Calculated properties

revTPSS gives AlLaNaO6Ta (F-43m) (on the lattice of NaLaFeTaO6) a computed minimum direct energy gap of 3.432 eV.

HSE06@PBE predicts that MgO6Sn2Zn (R3) has a computed minimum direct energy gap of 3.622 eV.

DFT (PBE) predicts that H4NF (P63mc) (+6.75% shear strain between [1-100] and [0001]) has a computed minimum direct energy gap of 6.193 eV.

DFT (PBE) gives GaMgO4Sc (R3m) (+4.5% biaxial strain in the (10-10) plane, other dimensions held) a computed minimum direct energy gap of 2.526 eV.

DFT (PBE) gives O6SnSr2Ti (Fm-3m) a computed minimum direct energy gap of 3.250 eV.

DFT (PBEsol) predicts that Ca2O6SnTi (P4/mmm) has a computed minimum direct energy gap of 2.403 eV.

In experiments on C (Fd-3m), the smallest direct gap is 7.3 eV (ultraviolet reflectance with Kramers-Kronig analysis). DFT (PBE) gives C (Fd-3m) a computed minimum direct energy gap of 5.681 eV.

HSE06 hybrid DFT gives a sheet of O2Sn (on the lattice of PtO2) a computed minimum direct energy gap of 5.336 eV.

HSE06 hybrid DFT predicts that Y3TaO7 (C2221) (+3.38% shear strain between [010] and [001]) has a computed minimum direct energy gap of 5.301 eV.

DFT (PBEsol) predicts that AgF6Na5 (P2/m) (+0.8% uniaxial strain along [100]) has a computed minimum direct energy gap of 2.453 eV.

r2SCAN meta-GGA predicts that Al2HfO6Sr (I-42m) has a computed minimum direct energy gap of 3.729 eV.

Measurements on SZn (P63mc) find a band gap of 3.91 eV (2H, 2 K, gap at Gamma). HSEsol predicts that wurtzite SZn (P6_3mc) (started as wurtzite) has a computed minimum direct energy gap of 3.311 eV.

DFT (PBEsol) predicts that a sheet of MoS5SeW2 has a computed minimum direct energy gap of 1.691 eV.

Experimentally, Ga0.5In0.5As (alloy, F-43m) has a band gap of 0.75 eV. HSE06 hybrid DFT predicts that CuAu-I ordered As2GaIn (P-4m2) has a computed minimum direct energy gap of 0.448 eV.

As measured, unstrained BaO3Ti (P4mm) has a smallest direct gap of 3.05 eV (298 K, optical absorption). DFT (PBE) predicts that BaO3Ti (Amm2) (-1.2% biaxial strain in the (001) plane) has a computed minimum direct energy gap of 2.802 eV.

HSE06 hybrid DFT predicts that HfO4Zr (P-4m2) has a computed minimum direct energy gap of 6.059 eV.